With DFT (LDA), we obtain for IrO2 (space group P42/mnm) (-1% [100] uniaxial strain) an atomic volume of 10.4 A^3/atom. In the lab, unstrained IrO2 (P42/mnm) shows a volume of 10.68 Å³/atom (diffraction).

Calculations on Zr2S (space group P63/mmc) (-0.75% [0001] uniaxial strain) with DFT (LDA) yield an atomic volume of 19.2 A^3/atom.

With HSEsol+SOC, we obtain for ordered CdS0.25Te0.75 (space group I-42m) an atomic volume of 31.3 A^3/atom.

With hybrid DFT (HSE06), we obtain for Hg3AuCa (space group I4mm) an atomic volume of 25.0 A^3/atom.

Calculations on AcLaTl2SeS3 (space group Pm) with hybrid DFT (HSE06) yield an atomic volume of 31.3 A^3/atom.

Calculations on Al2NP (space group Pmn21) with MS2 yield an atomic volume of 14.6 A^3/atom.

Calculations on Al5As3Sb2 (space group R3m) with DFT-PBEsol yield an atomic volume of 25.3 A^3/atom.

Calculations on AlHf2C (space group R3m) with HSE12 yield an atomic volume of 16.6 A^3/atom.

With r²SCAN+D3(BJ), we obtain for CaPS2Br (space group C2/m) an atomic volume of 24.9 A^3/atom.

Calculations on Rh2Ta (space group Cmmm) (ε_biax = -1.6% in the (001) plane) with HSEsol+SOC yield an atomic volume of 14.2 A^3/atom.

With PET-OMAD-S (machine-learned potential), we obtain for CsPSSe2 (space group Immm) (-1.6% [100] uniaxial strain) an atomic volume of 31.4 A^3/atom.

With DFT (LDA), we obtain for Sc8In (space group I4/mmm) an atomic volume of 22.3 A^3/atom.

With hybrid DFT (HSE06), we obtain for BaSbBiO6 (space group P312) an atomic volume of 16.5 A^3/atom.

Calculations on CoPtAl2 (space group Pmc21) with hybrid DFT (HSE06) yield an atomic volume of 13.4 A^3/atom.

With DFT (r2SCAN), we obtain for NbLa2KO6 (space group C2/m) (ε_biax = +3% in the (010) plane) an atomic volume of 16.5 A^3/atom.

Calculations on MoLaN3 (space group Pmc21) with DFT (r2SCAN) yield an atomic volume of 13.4 A^3/atom.

With DFT-PBEsol, we obtain for NiAs-type BaO (space group P63/mmc) (+2.4% [1-100] uniaxial strain) an atomic volume of 20.0 A^3/atom.

With DFT (r2SCAN), we obtain for ZnPdCu2 (space group P4/mmm) an atomic volume of 12.8 A^3/atom.

With SCAN+rVV10, we obtain for Pd5Si (space group R32) an atomic volume of 14.1 A^3/atom.

With hybrid DFT (HSE06), we obtain for SnSi4Ge (space group Cm) an atomic volume of 22.7 A^3/atom.

With DFT (r2SCAN), we obtain for PbAg2STe2 (space group Cmc21) an atomic volume of 31.4 A^3/atom.

With PET-OMAD-S (machine-learned potential), we obtain for Zn2Cd2LaBa (space group P-3m1) an atomic volume of 26.8 A^3/atom.

Calculations on RuBa (space group P63/mmc) with LAK yield an atomic volume of 31.9 A^3/atom.

With DFT (r2SCAN), we obtain for ordered Hg0.25Mg0.75Se0.75Te0.25 (space group P3m1) (ε_biax = +1.2% in the (11-20) plane) an atomic volume of 29.0 A^3/atom.